With PBEsol, we obtain for MgZn3Se4 (space group P-43m) a formation energy of -0.79 eV per atom.

With PBEsol, we obtain for AlIn3PAs3 (space group Amm2) a calculated density of 4.991 g/cc, an average nearest-neighbor distance of 2.505 Å, a unit cell dimension a of 4.197 Å, a lattice constant b of 8.391 Å, a lattice constant c of 11.85 Å and a mean In–neighbor distance (4 nearest neighbors) of 2.597 Å.

Calculations on SiGe(100) (space group Imm2) (film thickness: 7.9 Å, termination: H) with PBEsol yield an ionisation energy of 4.57 eV.

With PBE, we obtain for the (010) surface of Sc2TiSiO7 (space group Cm) (13.0 Å film) a conduction band minimum below the vacuum level of 2.43 eV.

With PBEsol, we obtain for orthorhombic PtSi (space group Pnma) a formation energy of -0.73 eV per atom. Measurements on PtSi (Pnma) find a formation enthalpy of -120 kJ/mol (298.15 K).

With HSE03, we obtain for LiSrTiH6 (space group F-43m) a calculated energy of the lowest unoccupied state relative to the highest occupied state of 1.860 eV and a maximum site-projected spin moment of 0.867 Bohr magnetons.

With PET-OMAD-S (machine-learned potential), we obtain for In4B2As3P3 (space group P1) a G_H of 40.10 GPa, a Young's modulus E in the Hill approximation of 102.3 GPa, a maximum zone-centre vibrational frequency of the computational cell of 695.8 1/cm and an alloy formation enthalpy from the Imm2 parent compounds In2BAs3 and In2BP3 of -19.41 meV per atom.

Calculations on In2GaP2As(010) (space group Imm2) (6.1 Å thick layer) with HSE06@PBE yield an ionisation energy of 5.23 eV.

Calculations on PaCl5 (protactinium pentachloride) (space group C2/c) with rVV10 yield a unit cell dimension a of 7.782 Å, a lattice constant b of 11.27 Å and a lattice constant c of 8.488 Å. In the lab, it shows a = 7.97, b = 11.35, c = 8.36 Å (X-ray diffraction, on the paper's own axes).

Calculations on a freestanding sheet of Hf2TiS6 (space group C2/m) (1L nanosheet) with WC yield an ionisation energy of 6.11 eV.

Calculations on a freestanding sheet of 6H-lead iodide (space group P3m1) (1L nanosheet) with PBE+D3(BJ) yield an ionisation energy of 6.33 eV.

Calculations on Mg4SiGe (space group P4/mmm) with PET-MAD-S 1.6 (machine-learned potential) yield a G_H of 47.69 GPa, a Young's modulus E in the Hill approximation of 112.2 GPa, an alloy formation enthalpy from the Fm-3m parent compounds Mg2Ge and Mg2Si of -0.315 meV per atom, a Poisson's ratio (Hill) of 0.176, a longitudinal sound velocity v_l (polycrystalline) of 6.869 km s⁻¹ and a polycrystalline shear wave velocity of 4.306 km s⁻¹.

Calculations on TaNb3N4(100) (space group Imm2) (7.4 Å thick layer) with PBE yield a workfunction of 3.58 eV.

With PET-OMat-S (machine-learned potential), we obtain for the (11-20) surface of YAlO3 (space group R-3c) (8.0 Å film) a γ_surf of 1.21 J/m2.

With PBEsol, we obtain for wurtzite copper(I) chloride(10-10) (9.7 Å thick layer) an ionisation energy of 5.45 eV.

Calculations on InGaBi2(001) (space group P-4m2) (4.7 Å thick layer) with LDA yield an average nearest-neighbor distance of 2.955 Å, a slab thickness d between the centres of the outermost atoms of 3.609 Å and a shortest interatomic distance of 2.955 Å.

Calculations on Ca6N2SbAs (space group Fm-3m) with r2SCAN yield a volume per atom of 22.2 Å^3/atom.

With LDA, we obtain for RuCoAl2 (space group P21) a unit cell dimension a of 4.650 Å, a lattice constant b of 4.623 Å, a lattice constant c of 4.661 Å, a calculated density of 7.092 g/cc, an average nearest-neighbor distance of 2.387 Å and a cell angle beta (conventional cell) of 90.45 °.

Calculations on Ge3SSeTe (space group Cm) with MACE-MPA-0 (machine-learned potential) yield a formation energy of -0.17 eV per atom.

Calculations on neutral C in an interstitial position (C_{i}) in bcc lithium (54-atom cell, chemical potentials of the pure elements) with r2SCAN (remark: doubtful: it includes the strain energy of another functional's geometry) yield a formation energy of 1.59 eV.

With PBE, we obtain for monoclinic AlGaO3 a hole eff. mass (directional harmonic avg.) of 4.275 m_e.

Calculations on Na3Li3Cl4Br2 (space group C2/m) with PET-MAD-S 1.6 (machine-learned potential) yield a G_H of 15.89 GPa, a Young's modulus E in the Hill approximation of 40.02 GPa, a maximum zone-centre vibrational frequency of the computational cell of 340.0 1/cm, a Poisson's ratio (Hill) of 0.259, a longitudinal sound velocity v_l (polycrystalline) of 4.334 km s⁻¹ and a polycrystalline shear wave velocity of 2.472 km s⁻¹.

Calculations on Ti2NbN3 (space group I4/mmm) with PBEsol (remark: doubtful: it includes the strain energy of another functional's geometry) yield a formation energy of -1.91 eV per atom.

With PBEsol, we obtain for the (110) surface of zinc-blende AlP (space group F-43m) (9.7 Å film) an ionisation energy of 5.73 eV.